Simulation summary

Task: estimate the HSE06 result for Be<sub>4</sub>Te<sub>3</sub>Se (Amm2) (+2% biaxial strain in the (010) plane).
Answer: calculated bandgap 2.46 eV

Q: What does PBEsol+DMFT give for corundum V2O3 (R-3c) (-3% biaxial strain in the (10-10) plane)?
A: The maximum long-time d-shell magnetic moment in the paramagnetic phase is 1.037 μB, the maximum short-time (τ = 0) d-shell moment is 1.864 μB and the mass enhancement factor is 2.837.

Task: estimate the PBEsol result for Sr<sub>2</sub>MnSeO<sub>6</sub> (I4/m) (remark: not the ground state).
Answer: calculated bandgap 0.37 eV

Q: What does LDA give for InGaAl3As5 (No. 44)?
A: The ΔH<sub>f</sub> is -0.37 eV/atom.

Q: What does PBEsol give for C<sub>2</sub>GeSi<sub>5</sub> (P3m1)?
A: The electronic density of states near the Fermi level (within about 0.2 eV) is 0.289 states/eV per atom.

Task: estimate the LDA result for Sn4SiS4Se6 (P3m1) (remark: doubtful: it includes the strain energy of another functional's geometry).
Answer: ΔH<sub>f</sub> -0.37 eV/atom

Task: estimate the N12 result for HfAu<sub>2</sub> (P6/mmm) (on the lattice of HfCu2).
Answer: electronic density of states near the Fermi level (within about 0.2 eV) 0.432 states/eV per atom and average Fermi velocity 6.321 10⁵ m/s

Q: What does r2SCAN give for niobium gallium carbide MAX phase (-1.2% biaxial strain in the (11-20) plane) (remark: without LO-TO splitting)?
A: The highest phonon wavenumber at q = 0 (without LO–TO splitting) is 652 cm^-1.

Q: What does HSE06+D3(BJ) give for TlGaSSe (P6<sub>3</sub>mc)?
A: The calculated E<sub>g</sub>^dir is 0.847 eV, the Hill shear modulus is 20.69 GPa, the Young's modulus E in the Hill approximation is 52.10 GPa, the c<sub>11</sub> is 85.84 GPa, the c<sub>12</sub> is 26.96 GPa and the c<sub>13</sub> is 15.81 GPa.

Task: estimate the PBEsol result for Sn<sub>8</sub>SSe<sub>3</sub>Te<sub>4</sub> (R-3m) (remark: without LO-TO splitting).
Answer: highest phonon wavenumber at q = 0 (without LO–TO splitting) 150 cm^-1

Task: estimate the HSEsol result for SrZn<sub>2</sub>InGa (I4mm).
Answer: electronic density of states near the Fermi level (within about 0.2 eV) 0.318 states/eV per atom

Q: What does r2SCAN give for ScHfNi (P4/nmm) (on the lattice of YHfNi)?
A: The electronic density of states near the Fermi level (within about 0.2 eV) is 0.952 states/eV per atom, the orientationally averaged unscreened plasma frequency is 2.890 eV, the ħω_p,ab is 2.918 eV, the c-axis Drude plasma frequency is 2.835 eV, the bulk resistivity × MFP, directional mean is 16.56 10⁻¹⁶ Ω m² and the (ρλ)_ab is 16.90 10⁻¹⁶ Ω m².

Task: estimate the PET-MAD-S 1.6 (machine-learned potential) result for Ti<sub>2</sub>ZnGa<sub>3</sub> (R-3m).
Answer: volume 15.1 Å³/atom

Q: What does HSE06 give for Au<sub>2</sub>ZnSiS<sub>4</sub> (Pmn2<sub>1</sub>) (-1.2% biaxial strain in the (001) plane)?
A: The volume is 21.5 Å³/atom.

Task: estimate the SevenNet-l3i5 (machine-learned potential) result for Hf<sub>2</sub>Zr<sub>2</sub>P (P-3m1).
Answer: lowest zone-center optical phonon frequency (negative if imaginary) 62.76 cm^-1

Q: What does HSE06 give for K<sub>2</sub>TeS<sub>2</sub> (Cmc2<sub>1</sub>)?
A: The lowest zone-center optical phonon frequency (negative if imaginary) is 53.08 cm^-1.

Task: estimate the rigid-ion Morse (force field) result for zinc silicate (I-42m) (at 6 GPa).
Answer: volume 11.8 Å³/atom
As measured, Zn2SiO4 (R-3) at ambient pressure has a volume of 12.46 Å³/atom (diffraction).

Q: What does r²SCAN-L give for Ga<sub>4</sub>AlP<sub>5</sub> (Imm2)?
A: The harmonic average of the effective mass of holes over crystal directions is 0.260 m_0.

Q: What does HSE06 give for CuAlTe2 (I-42d) (remark: doubtful: it includes the strain energy of another functional's geometry)?
A: The ΔH<sub>f</sub> is -0.51 eV/atom.

Task: estimate the HSE06 result for Cd<sub>2</sub>Mg<sub>3</sub>ZnS<sub>6</sub> (P1) (remark: doubtful: it includes the strain energy of another functional's geometry).
Answer: mixing energy relative to CdZn<sub>2</sub>S<sub>3</sub> and CdMg<sub>2</sub>S<sub>3</sub> in the Cc structure 2.541 meV atom⁻¹

Task: estimate the mBEEF result for HfPtGa (P-6m2).
Answer: electronic density of states near the Fermi level (within about 0.2 eV) 0.535 states/eV per atom and average Fermi velocity 4.988 10⁵ m/s

Task: estimate the HSE06 result for CaY<sub>2</sub>SnO<sub>6</sub> (R3) (+4.5% biaxial strain in the (10-10) plane).
Answer: unit cell dimension c 15.62 Å, density 4.917 g/cm³, average nearest-neighbor distance ⟨d<sub>NN</sub>⟩ 2.151 Å, shortest O–X distance (X in the first shell) 2.074 Å, longest center-to-vertex distance in the O coordination polyhedron 2.655 Å and strain along the (10-10) plane normal -3.367 %

Task: estimate the PBEsol+SOC result for SrCd<sub>2</sub>O<sub>3</sub> (Cmmm) (on the lattice of SrCu2O3).
Answer: electronic density of states near the Fermi level (within about 0.2 eV) 0.264 states/eV per atom

Task: estimate the PBEsol result for Gd<sub>2</sub>Co<sub>2</sub>Si<sub>5</sub>Ge (Amm2).
Answer: compression modulus 128 GPa

Task: estimate the PBEsol result for Co2TaSi2 (I4/mmm).
Answer: compression modulus 233 GPa

Task: estimate the HLE17 result for RbCdInI<sub>6</sub> (P312) (remark: doubtful).
Answer: harmonic average of the effective mass of holes over crystal directions 1.683 m_0

Q: What does PET-MAD-S 1.6 (machine-learned potential) give for Sn<sub>3</sub>Ge<sub>3</sub>S<sub>3</sub>TeSe<sub>2</sub> (Cm)?
A: The Hill shear modulus is 18.39 GPa, the Young's modulus E in the Hill approximation is 44.90 GPa, the maximum zone-centre phonon frequency ω<sub>max</sub> of the modelled cell is 225.2 cm^-1, the mixing energy relative to SnGeSTe and SnGeSSe in the R3m structure is -0.482 meV atom⁻¹, the ν (Hill average) is 0.221 and the polycrystalline longitudinal elastic wave velocity v<sub>l</sub> is 3.171 km/s.

Task: estimate the r2SCAN result for Si3Te4 (R-3m).
Answer: calculated bandgap 0.00 eV

Task: estimate the HSE06+BSE result for K<sub>3</sub>RbBr<sub>4</sub> (Cmmm) (on the lattice of K3RbCl4).
Answer: refractive index at 589 nm including excitonic effects 1.852

Task: estimate the r2SCAN result for MgCdO2 (R-3m) (+0.8% biaxial strain in the (0001) plane).
Answer: strain along the (0001) plane normal -0.537 %

Q: What does PET-MAD-S 1.6 (machine-learned potential) give for RaPdI<sub>6</sub> (R-3m)?
A: The compression modulus is 19 GPa.

Q: What does HISS give for MoSiGe (P3<sub>2</sub>12)?
A: The volume is 13.8 Å³/atom.